According to PBEsol, rutile GeO2 in P42/mnm (+1% biaxial strain in the (100) plane) has a CBM effective mass of 0.22 m_e.
At the PBE level, B2 AlRu in Pm-3m (-3% uniaxial strain along [111], other dimensions held) shows an average DOS within approximately ±0.2 eV of the Fermi level of 0.741 states/eV per atom and an avg. Fermi velocity v_F of 5.847 10⁵ m/s.
According to MACE-MPA-0 (machine-learned potential), Co2TiRuSi8 in Pmm2 has a VRH shear modulus G of 47.62 GPa and a Hill-averaged Young's modulus of 129.4 GPa.
At the LDA level, B2 MgAg in Pm-3m shows an average DOS within approximately ±0.2 eV of the Fermi level of 0.271 states/eV per atom and an avg. Fermi velocity v_F of 12.84 10⁵ m/s.
At the PET-MAD-S 1.6 (machine-learned potential) level, IrPdSi2 in Pmn21 (+3% biaxial strain in the (001) plane) shows an E_strained − E_unstrained of 22.77 meV atom⁻¹ and a mean in-plane stress (negative in compression) of 7.984 GPa.
At the r2SCAN+D4 level, Se in Pm-3m shows a cell volume per atom of 21.9 Å3/atom. In the lab, Se (P21/c) shows a volume of 28.47 Å³/atom (173 K, diffraction).
According to r2SCAN, TaWCrC in P-3m1 (+2.4% uniaxial strain along [0001], other dimensions held) has an average DOS within approximately ±0.2 eV of the Fermi level of 0.780 states/eV per atom.
According to PBE, CoCu3 in P-6m2 has an average DOS within approximately ±0.2 eV of the Fermi level of 0.574 states/eV per atom, an avg. Fermi velocity v_F of 4.747 10⁵ m/s, a spin polarization near the Fermi level of -42.64 % and a maximum spin magnetic moment on a single atom of 1.635 Bohr magnetons.
At the PBE level, rock salt SnAs in Fm-3m shows an avg. Fermi velocity v_F of 14.26 10⁵ m/s.
At the SevenNet-l3i5 (machine-learned potential) level, Sr3SnTi2O9 in P4/mmm shows a lowest ω_opt(Γ) (< 0 if imaginary) of -178.4 cm⁻¹.
At the PW91 level, 3C-GaP (-2% biaxial strain in the (110) plane) shows a cell volume per atom of 20.6 Å3/atom. In experiments on unstrained GaP (F-43m), the volume is 20.24 Å³/atom (diffraction).
According to PBEsol, MoN in P63/mmc (+1.6% biaxial strain in the (0001) plane) has a cell volume per atom of 10.0 Å3/atom. Experiment gives unstrained MoN (P63mc) a volume of 10.01 Å³/atom (diffraction).
At the SCAN level, Zn3B2Ge3C2 in P-6m2 shows an average DOS within approximately ±0.2 eV of the Fermi level of 0.184 states/eV per atom.
At the PBE+D3(BJ) level, InGaAlAs3 in Fdd2 (remark: doubtful: it includes the strain energy of another functional's geometry) shows an energy difference ΔE with respect to the Cm ordered configuration of 4.165 meV atom⁻¹.
At the MACE-MPA-0 (machine-learned potential) level, TiO2 in P42/mnm (on the lattice of ZrO2) shows a VRH shear modulus G of 27.38 GPa, a Hill-averaged Young's modulus of 64.88 GPa, an elastic constant C11 of 75.25 GPa, an elastic constant C12 of -24.69 GPa, an elastic constant C13 of 67.40 GPa and an elastic constant C33 of 198.7 GPa. Experimentally, unstrained TiO2 (rutile, P42/mnm) has a shear modulus of 109.48 GPa (single crystal, 298 K, Hill average from single-crystal constants, Brillouin scattering). Experimentally, unstrained TiO2 (tetragonal) has a Young's modulus of 287 GPa (polycrystal, 293 K).
At the PBE level, L12 TiRh3 shows a cell volume per atom of 14.3 Å3/atom. As measured, TiRh3 (Pm-3m) has a volume of 13.96 Å³/atom (diffraction).
According to PBE+U, Mn2TiMoO7 in Cm has a net magnetic moment μ of 0.91 μB/atom.
According to GW (G0W0 from PBE), ordered Sc0.5Al0.5N in P4/mmm (-1% biaxial strain in the (001) plane) has a calculated minimum direct band gap of 1.706 eV.
According to r2SCAN, Au in Fm-3m has a bulk modulus K of 155 GPa. When it is measured, the bulk modulus is 165 GPa (typical value).
At the PBEsol level, Ti4PdPt3Sn4 in P-43m shows a formation energy per atom of -0.80 eV/atom.
At the PBEsol level, Ag4CuAl5 in P-6m2 (at 1.5 GPa) shows a length of lattice vector a of 2.888 Å, a lattice parameter c of 21.44 Å, a crystal density of 6.755 g/cm^3, an average nearest-neighbor distance of 2.695 Å, a shortest Cu nearest-neighbour distance of 2.545 Å and a maximum first-shell bond length around copper of 2.545 Å.
According to RPBE, MgSnH3 in Cmcm (at 8 GPa) has an average DOS within approximately ±0.2 eV of the Fermi level of 0.155 states/eV per atom.
According to PBEsol, Y3PbC in Pm-3m has a bulk modulus K of 85 GPa.
At the LDA level, SrBaTi2O6 in Fm-3m (remark: doubtful: it includes the strain energy of another functional's geometry) shows a formation energy per atom of -3.48 eV/atom.